Calculated properties

Compound	Space group	System	experiment	Functional	Volume [A^3/atom]
Hg3Zn2Te5	No. 119	-	-	HSE06 hybrid DFT	33
rock-salt ZrN	Fm-3m	+0.8% biaxial strain in the (110) plane	unstrained ZrN (Fm-3m): volume 11.99 Å³/atom (diffraction)	PET-MAD-S 1.6 (machine-learned potential)	12
SrMg2Ti2O7	Imm2	-2% uniaxial strain along [100]	-	r2SCAN meta-GGA	11
Ge2STe	No. 8	(100) in-plane biaxial strain of +1.5%	-	HSE06 hybrid DFT	25
InGa3P3As	No. 38	uniaxial strain ε = +1% along [001]	-	GFN1-xTB (tight binding)	23
YHSSe	P21/m	-	-	r2SCAN meta-GGA	21
V2In	I4/mmm	-	-	OFR2	16
Pt2CuZn	No. 25	-	-	DFT (PBEsol)	14
CsNaSe	No. 131	-	CsNaSe (P4/nmm): volume 33.56 Å³/atom (diffraction)	DFT (PBEsol)	40
W6PtAg	No. 200	-	-	r2SCAN+rVV10	16
MgTi4SnC2	No. 187	-	-	r2SCAN meta-GGA	15
BaGeN2	P4/nmm	-	-	SevenNet-0 (machine-learned potential)	16
Mg5PdZn	No. 123	-	-	PBEsol+SOC	20
Sr2ZrTiO6	No. 12	(001) in-plane biaxial strain of -0.8%	-	rMS-RPBEl	13
TiVSi2C4	Pm	-	-	HSE06 hybrid DFT	11
CsTlSiCl5Br	No. 44	-	-	r2SCAN meta-GGA	29
CaAuSb	No. 186	uniaxial strain ε = -1.2% along [1-100]	unstrained CaAuSb (P63/mmc): volume 23.85 Å³/atom (diffraction)	DFT (PBEsol)	24
laitakarite (Bi4Se2S)	-	under an applied pressure of 3 GPa	-	GFN1-xTB (tight binding)	26
In4PAs3	P-4m2	-	-	r2SCAN meta-GGA	28
PbF4 (lead(IV) fluoride)	No. 141	-	PbF4 (I4/mmm): volume 14.48 Å³/atom (diffraction)	DFT (PBEsol)	13
Pb2Mg2STe2Se	Amm2	-	-	DFT (PBEsol)	29
InSnSb	No. 186	uniaxial strain ε = +1.2% along [0001]	-	PET-OMAD-S (machine-learned potential)	29
SnSbTe3	No. 11	-	-	r2SCAN+rVV10	32
RhIrNi2Al4	No. 25	-	-	r2SCAN meta-GGA	13
PdNi2Al3	No. 123	-	-	WC	13
CdIn2SiAs2P2	No. 42	-	-	HSE06 hybrid DFT	25
NaAlSe2S	Cm	-	-	DFT-LDA	22
Co2NiGe2	No. 160	-	-	DFT (PBEsol)	12
IrRh3	No. 139	-	-	r2SCAN+rVV10	14
beta-copper aluminum dioxide	-	-	CuAlO2 (R-3m): volume 10.04 Å³/atom (diffraction)	HSE06 hybrid DFT	11
AlB4P5	No. 160	-	-	r2SCAN meta-GGA	13
β-strontium carbodiimide	-	-	volume 17.12 Å³/atom (293 K, diffraction)	rev-vdW-DF2	17